Computed values

| Crystal | Space group | System | Theory | Remark | Calculated smallest direct gap [eV] | experiment |
|---|---|---|---|---|---|---|
| PtPdSe4 | P21/c | -1% biaxial strain in the (010) plane | HSE06@PBE | - | 1.255 | - |
| Bi2HgO6Ti | P4mm, no. 99 | - | B3LYP | - | 3.703 | - |
| F4K2OTe | Cmcm, no. 63 | - | HSE06@PBE | - | 6.635 | - |
| AsGa | - | - | PBE0 | - | 1.943 | band gap = 1.42 eV (zincblende, 300 K, spectroscopic ellipsometry) |
| Hg2MgPbS4 | P3m1, no. 156 | - | GGA-PBEsol | - | 0.450 | - |
| HfPb3Se9Zr2 | P3m1, no. 156 | at 2 gigapascals | optB88-vdW | doubtful: the gap is so narrow that the bands may be crossed or inverted | 0.375 | - |
| BrIn2P | P-6m2, no. 187 | - | HSE06@PBE | - | 1.046 | - |
| GeBi2Te4 | - | sheet, +1% uniaxial strain along a shortest lattice vector | SCAN | - | 0.597 | - |
| Al2LuO6Y | I-42m, no. 121 | - | HSE06@PBE | - | 5.677 | - |
| chalcopyrite CuGaSe2 | I-42d, no. 122 | - | GGA-PBE | doubtful: the gap is so narrow that the bands may be crossed or inverted | 0.141 | band gap = 1.7 eV (chalcopyrite) |
| CaMg3O8 | R-3, no. 148 | - | HSE06@PBE | - | 5.873 | - |
| Ga2InN7Sc2Y2 | Imm2, no. 44 | - | HSE06 hybrid DFT | - | 2.292 | - |
| Br3CsV | P63/mmc, no. 194 | AFM, alternating (0001) planes | GGA-PBEsol | - | 1.294 | - |
| 6H-CdI2 | P-3m1, no. 164 | +3% biaxial strain parallel to (0001), zero out-of-plane strain | HSE06@PBE | - | 3.138 | CdI2 (P63mc): smallest direct gap = 3.8 eV (at an unstated temperature, by optical reflectivity, on a single crystal) |
| antifluorite CMg2 | - | -3.6% [001] uniaxial strain, lateral dimensions fixed | PBE0@PBE | - | 3.044 | - |
| S2SeZn3 | P3m1, no. 156 | +2.4% biaxial strain parallel to (11-20), zero out-of-plane strain | GLLB-SC | - | 2.177 | - |
| alpha-AsGaO4 | P3121, no. 152 | +3% (11-20) biaxial strain | GGA-PBEsol | - | 3.013 | - |
| BaInLaO4 | I4mm, no. 107 | - | GGA-PBEsol | - | 3.379 | - |
| MoS2 | - | two-dimensional structure | HSE06 hybrid DFT | - | 2.315 | - |
| Al3InN4 | P3m1, no. 156 | - | GGA-PBEsol | - | 1.378 | - |
| BiKO2 | R-3m, no. 166 | at 15 gigapascals | GGA-PBEsol | - | 1.603 | - |
| Al4GaSb5 | Imm2, no. 44 | - | HSE06@PBE | - | 1.742 | Al0.8Ga0.2Sb (alloy, F-43m): band gap = 1.49 eV (300 K, cast ingot, p-type 8.6e17 to 2.8e18 cm-3, optical) |
| LaLuO3 | P3m1, no. 156 | +1.5% [11-20] uniaxial strain, lateral dimensions fixed | HSE06@PBE | doubtful: the k-points may have missed a band edge, or a crossing of bands | 6.335 | LaLuO3 (Pnma): optical gap = 5.6 eV (at an unstated temperature, on a single crystal) |
| rutile TiO2 | P42/mnm | -1.5% biaxial strain in the (001) plane | GW (G0W0 from PBE) | - | 3.283 | unstrained TiO2 (rutile, P42/mnm): smallest direct gap = 3.2 eV |
| Na2S | P63/mmc, no. 194 | at 8 gigapascals | DFT-LDA | - | 2.248 | - |
| tetragonal perovskite O3PbTi | - | -0.8% [001] uniaxial strain | GW (G0W0 from PBE) | - | 4.574 | - |
| AlAsInSb | P3m1, no. 156 | constrained to the InAlPSb lattice | HSE06 hybrid DFT | - | 0.893 | - |
| Zn3SSe2 | P3m1 | - | GW (G0W0 from PBE) | - | 2.389 | - |
| BaTiO3 | Amm2 | - | GW (G0W0 from LDA) | - | 4.164 | BaTiO3 (P4mm): smallest direct gap = 3.05 eV (298 K, optical absorption) |
| As5O9Rb3 | P31m, no. 157 | - | HSE06 hybrid DFT | - | 4.265 | - |
| wurtzite-derived N2SiZn | - | -3% [001] uniaxial strain, lateral dimensions fixed | DFT-LDA | - | 4.090 | - |
| AlGa2O6Sc | R3, no. 146 | - | GGA-PBEsol | - | 3.830 | - |